{"compound": "NiCo7", "space_group": "P-6m2, No. 187", "method": "DFT (r2SCAN)", "volume per atom [Å³/atom]": 10.6}
{"compound": "MnNaCs2F6", "space_group": "I4/mmm, No. 139", "method": "hybrid DFT (HSE06)", "spin-alignment-induced bandgap narrowing in HSE06 [eV]": 0.05, "HSE06 electronic gap with all magnetic moments aligned parallel [eV]": 3.56}
{"compound": "CrCoAgF7", "space_group": "Cc, No. 9", "method": "r2SCAN+rVV10", "D_calc [g/cc]": 4.82, "formation energy with respect to competing phases [meV atom⁻¹]": 20, "crystal binding energy relative to isolated atoms [eV per atom]": 4.18}
{"compound": "YK3Cl6", "space_group": "Fm-3m, No. 225", "method": "r2SCAN0", "E_f [eV per atom]": -2.40}
{"compound": "Ta5Ge3B", "space_group": "P6_3/mcm, No. 193", "method": "DFT (r2SCAN)", "D_calc [g/cc]": 13.82, "formation energy with respect to competing phases [meV atom⁻¹]": 12, "crystal binding energy relative to isolated atoms [eV per atom]": 6.90, "density of states at the Fermi level [per eV per atom]": 0.43}
{"compound": "U4As3N4", "space_group": "Amm2", "method": "DFT (PBEsol)", "PBEsol energy gap between non-f states at the valency found in the Hubbard-I limit [eV]": 0.0}
{"compound": "Cu3O4", "space_group": "Fd-3m", "method": "DFT (PBE)", "magnetic moment per atom [μ_B/atom]": 0.00}
{"compound": "TlCl", "space_group": "I4_1/amd, No. 141", "method": "r2SCAN+rVV10", "magnetic moment per atom [μ_B/atom]": 0.00}
{"compound": "GdCs9Te6", "space_group": "I-4, No. 82", "method": "DFT (PBE)", "volume per atom [Å³/atom]": 58.5}
{"compound": "quadruple perovskite Fe4Cu3TbO12", "method": "r2SCAN linear response, mean field", "linear-response MFA antiferromagnetic transition temperature T_N [K]": 836}
{"compound": "Ba4(Se2)(HF2)2F4", "space_group": "I4/mmm", "method": "r2SCAN+rVV10", "D_calc [g/cc]": 4.53, "crystal binding energy relative to isolated atoms [eV per atom]": 4.74}
{"compound": "Mg2SiO4", "space_group": "P-3m1", "method": "DFT (r2SCAN)", "magnetic moment per atom [μ_B/atom]": 0.00}
{"compound": "Zr6BeI12", "space_group": "R-3, No. 148", "method": "diffusion Monte Carlo on cohesion (with LDA's fixed nodes, against r2SCAN+rVV10)", "ΔE_coh (DMC − DFT) [eV per atom]": -0.29}
{"compound": "Ti3O", "space_group": "R-3m, No. 166", "method": "DFT (r2SCAN)", "volume per atom [Å³/atom]": 13.4, "experimental value": "Ti3O (P-31c): volume 13.72 Å³/atom (diffraction)"}
{"compound": "TmNiB2", "space_group": "Pnma", "method": "DFT (PBE)", "remark": "4f moments left out", "magnetic moment per atom [μ_B/atom]": 0.00}
{"compound": "MgLu2Se4", "space_group": "Imma, No. 74", "method": "r2SCAN+rVV10", "modulus of elasticity in shear [GPa]": 36, "modulus of elasticity in tension [GPa]": 89}
{"compound": "PdCo2MnN", "space_group": "P4mm, No. 99", "method": "DFT (r2SCAN)", "D_calc [g/cc]": 8.46, "formation energy with respect to competing phases [meV atom⁻¹]": 160, "crystal binding energy relative to isolated atoms [eV per atom]": 4.41, "density of states at the Fermi level [per eV per atom]": 0.52}
{"compound": "Bi2Au3Rb2Cs", "space_group": "R-3m, No. 166", "system": "temperature: 300, doping: 20", "method": "scattering in proportion to the density of states in r2SCAN with spin-orbit coupling", "Seebeck coefficient at 300 K and an electron concentration of 10²⁰ cm⁻³ with a scattering rate proportional to the density of states [uV/K]": 8, "thermopower at p = 10²⁰ cm⁻³ and T = 300 K with a scattering rate proportional to the density of states [uV/K]": 192}
{"compound": "C12N8S2", "space_group": "C2/m, No. 12", "method": "r2SCAN+D4", "E_f [eV per atom]": 0.44}
{"compound": "MoAlCl6", "space_group": "P2/c, No. 13", "method": "r2SCAN+rVV10", "volume per atom [Å³/atom]": 22.7}
{"compound": "Ni4FeLa", "space_group": "Cmmm, No. 65", "method": "DFT (r2SCAN)", "D_calc [g/cc]": 8.24, "formation energy with respect to competing phases [meV atom⁻¹]": 8, "crystal binding energy relative to isolated atoms [eV per atom]": 4.74, "density of states at the Fermi level [per eV per atom]": 0.53}
{"compound": "Tc2ThO6", "space_group": "R32, No. 155", "method": "DFT (r2SCAN)", "E_f [eV per atom]": -2.33}
{"compound": "LaN2", "space_group": "I4/mmm", "method": "DFT (PBE)", "D_calc [g/cc]": 6.33, "crystal binding energy relative to isolated atoms [eV per atom]": 5.75, "density of states at the Fermi level [per eV per atom]": 0.68}
{"compound": "MnBiO3", "space_group": "C2/c, No. 15", "method": "DFT (r2SCAN)", "highest magnetic moment on any atom [μ_B]": 3.81, "spontaneous magnetization [T]": 0.76, "spin polarization ratio at the Fermi energy (absolute value) [%]": 100, "lowest energy among non-FM spin configurations, referenced to FM [meV per magnetic atom]": 52, "experimental value": "saturation moment per atom 0.72 μB (monoclinic distorted perovskite, ceramic, 5 K, magnetometry); MnBiO3 (monoclinic perovskite, C2): ordered moment 3.2 μB (for Mn, 20 K, neutron powder diffraction)"}
{"compound": "SmScAs", "space_group": "P4/nmm", "method": "DFT (PBE)", "E_f [eV per atom]": -1.03}
{"compound": "AlCoLi2O4", "space_group": "R-3m, No. 166", "method": "DFT (r2SCAN)", "E_f [eV per atom]": -2.36}
{"compound": "KNi2AlO6", "space_group": "P-31m", "method": "r2SCAN+rVV10", "bulk modulus B [GPa]": 76}
{"compound": "MnGdO3", "space_group": "Pnma, No. 62", "method": "r2SCAN+U+rVV10", "E_f [eV per atom]": -3.00}
{"compound": "IrMn", "space_group": "P6_3/mmc, No. 194", "method": "DFT (PBE)", "volume per atom [Å³/atom]": 13.7, "experimental value": "IrMn (P4/mmm): volume 13.53 Å³/atom (diffraction)"}
{"compound": "BeK4P2", "space_group": "R-3m, No. 166", "method": "LAK", "magnetic moment per atom [μ_B/atom]": 0.00}
{"compound": "PuPb2O4", "space_group": "P4/nmm, No. 129", "method": "r2SCAN+rVV10", "volume per atom [Å³/atom]": 16.9}
{"compound": "Ca2SrBr6", "space_group": "P321, No. 150", "method": "r2SCAN+rVV10", "D_calc [g/cc]": 3.57, "formation energy with respect to competing phases [meV atom⁻¹]": 33, "crystal binding energy relative to isolated atoms [eV per atom]": 3.99}